Compound & Symmetry & System & Functional & Remark & Result & observed \\
\hline
triiron phosphide & Pnma, #62 & - & DFT (PBE) & - & atomic volume 11 Å^3/atom & - \\
Tl$_{2}$MgCl$_{4}$ & Pbam, #55 & - & r2SCAN meta-GGA & - & formation energy -1.6 eV atom⁻¹ & - \\
NaCl-type lutetium monotelluride & - & - & r²SCAN+rVV10 & - & net spin moment 0.0 Bohr magnetons per atom & - \\
Tl2CuF4 & Cmce & - & DFT (PBEsol) & - & frontier d-band width 0.41 eV; dominant hopping parameter t for the frontier d bands 0.060 eV; dimensionality of the network of ions linked by large transfer integrals 1; frontier d-level spread 0.00 eV & - \\
sodium fluoride & R3m, #160 & - & r2SCAN meta-GGA & - & ε$_{∞}$ (r2SCAN) 1.81 & NaF (Fm-3m): electronic permittivity = 1.75 \\
MnCrBr₄ & Fdd2 & - & a test of r²SCAN+U+rVV10's magnetic order (no splitting calculated) & - & average altermagnetic spin splitting (HSE06) 0.000 eV & - \\
PbBiO$_{2}$Cl & Cmcm, #63 & - & HSE06 hybrid DFT & - & calculated VBM–CBM gap 3.1 eV & optical gap = 2.45 eV (at an unstated temperature, by diffuse reflectance, on a powder) \\
Ti$_{2}$Ta$_{5}$Ga$_{3}$C$_{4}$ & Pmma, #51 & - & DFT (PBEsol) & - & ρ 11.17 g cm⁻³; N(E$_{F}$) 0.38 per eV per atom & - \\
Na$_{3}$NiO$_{3}$ & P-3m1, #164 & - & r2SCAN meta-GGA & - & maximum local moment m$_{max}$ 1.66 μ_B; saturation magnetic polarisation J$_{s}$ 0.00 T; energy of the lowest non-ferromagnetic order relative to the ferromagnetic state -308 meV per magnetic atom & - \\
IrTeCl & P6$_{3}$/mmc, #194 & - & HSE06 hybrid DFT & - & calculated VBM–CBM gap 2.0 eV & - \\
BaCrSi$_{2}$O$_{6}$ & P4/mmm, #123 & - & r²SCAN+U & - & formation energy -3.0 eV atom⁻¹ & - \\
VWN$_{2}$ & P6$_{3}$/mmc, #194 & no spin & r2SCAN meta-GGA & - & ρ 11.58 g cm⁻³; cohesive energy E$_{c}$ 6.39 eV atom⁻¹; N(E$_{F}$) 0.43 per eV per atom & - \\
AcMnSiF & P4/nmm, #129 & - & r2SCAN meta-GGA & - & maximum local moment m$_{max}$ 3.73 μ_B; saturation magnetic polarisation J$_{s}$ 0.00 T; absolute spin polarisation at the Fermi level 0.0 % & - \\
KB3H3 & Fm-3m & - & DFT (PBE) & - & ρ 1.40 g cm⁻³; decomposition energy ΔE$_{d}$ (compound minus competing phases) 46 meV/atom; cohesive energy E$_{c}$ 4.08 eV atom⁻¹ & - \\
CsCr(CO$_{3}$)$_{2}$ & R-3, #148 & - & HSE06 hybrid DFT & - & E$_{g}$ (HSE06) 4.66 eV & - \\
LuHfHO$_{3}$ & Pc, #7 & - & r2SCAN meta-GGA & - & atomic volume 12 Å^3/atom & - \\
AgCdVO$_{4}$ & I-4, #82 & - & r2SCAN meta-GGA & - & atomic volume 17 Å^3/atom & AgCdVO4 (Pnma): volume = 13.29 Å³/atom (diffraction) \\
Ni4PdPt & Amm2 & - & r2SCAN meta-GGA & - & atomic volume 12 Å^3/atom & - \\
CoVO3 & Pnma & - & r²SCAN+rVV10 & - & formation energy -2.1 eV atom⁻¹ & - \\
Rb$_{2}$FeF$_{6}$ & I4/mmm, #139 & - & r2SCAN meta-GGA & - & formation energy -2.7 eV atom⁻¹ & - \\
ordered Ta$_{0.5}$Nb$_{0.5}$N & P-6m2, #187 & - & r2SCAN meta-GGA & - & atomic volume 11 Å^3/atom & - \\
Ni$_{2}$MnF$_{6}$ & Cmmm, #65 & - & DFT (PBE) & - & net spin moment 0.3 Bohr magnetons per atom & - \\
K$_{2}$AgCrF$_{6}$ & Fm-3m, #225 & - & r²SCAN+U & the magnetic order is undecided & net spin moment 0.0 Bohr magnetons per atom & - \\
BaMgHgAs$_{2}$ & P3m1, #156 & no spin & r²SCAN+rVV10 & - & atomic volume 27 Å^3/atom & - \\